Computed values

Experiment gives ScAs (Fm-3m) a volume of 20.39 Å³/atom (diffraction).
Task: estimate the r2SCAN meta-GGA result for rock salt scandium arsenide.
Answer: atomic volume 20.5 Å³ per atom

In the lab, TiSe2 (P-3m1) shows a volume of 21.60 Å³/atom (diffraction).
Q: What does DFT-LDA give for 1T-titanium diselenide [P$\bar{3}$m1]?
A: The atomic volume is 20.5 Å³ per atom.

Q: What does DFT-LDA give for In$_{4}$Sb$_{3}$Bi [Pmm2]?
A: The atomic volume is 34.4 Å³ per atom.

Task: estimate the MACE-MPA-0 (machine-learned potential) result for InLuLi$_{2}$ [Fm$\bar{3}$m].
Answer: atomic volume 19.4 Å³ per atom